Computed values

trigonal Sr3Mn2FeO9 (P3m1)
functional: MACE-MPA-0 (machine-learned potential)
lowest optical-branch frequency at the BZ center (negative for an imaginary mode): 29.08 cm-1

tetragonal MgSn5O6 (P4mm), (001)-plane biaxial strain: +1%
functional: r2SCAN+D3(BJ)
V/N: 17.5 Å3/atom

trigonal FeCoGa (P3m1)
functional: PET-OMat-S (machine-learned potential)
formation energy from the elements: -0.18 eV atom⁻¹

monoclinic ordered SnCd0.5Hg0.5Te2 (P2/m)
functional: BLYP
remark: doubtful: it includes the strain energy of another functional's geometry
formation energy from the elements: -0.17 eV atom⁻¹

monoclinic ordered In0.75Al0.25P0.5Sb0.5 (Pm)
functional: DFT (PBEsol)
formation energy from the elements: -0.10 eV atom⁻¹

Hf2VS6 (R-3), at 2 GPa
functional: LDA (VWN)
remark: doubtful
N(E) within ~0.2 eV of EF: 0.500 states/eV per atom

Ta3Bi4 (I4/mmm)
functional: WC
N(E) within ~0.2 eV of EF: 0.899 states/eV per atom

TiW2Re4 (I4mm)
functional: PET-MAD-S 1.6 (machine-learned potential)
G_VRH: 91.52 GPa
modulus of elasticity (Hill average): 242.7 GPa
C11: 329.3 GPa
C12: 183.1 GPa
C13: 189.6 GPa
C33: 311.6 GPa

hexagonal LiZnGe (P6_3/mmc)
functional: hybrid DFT (HSE06)
bulk modulus K: 53 GPa

trigonal NaInHfF6 (P312), (10-10)-plane biaxial strain: +3%
functional: WC
mh* (harmonic average over directions): 1.611 m_e
E_strained − E_unstrained: 1.940 meV per atom
average in-plane stress (tensile positive): 0.698 GPa

orthorhombic PuCoC2 (Amm2), (001)-plane biaxial strain: +2.25%
functional: PBEsol+SOC
theoretical band gap: 0.00 eV

triclinic C10H14O4Pt (P-1), at 1.5 GPa
functional: r2SCAN+D3(BJ)
V/N: 8.3 Å3/atom
experimental value: C10H14O4Pt (P-1) at ambient pressure: volume 9.54 Å³/atom (200 K, diffraction)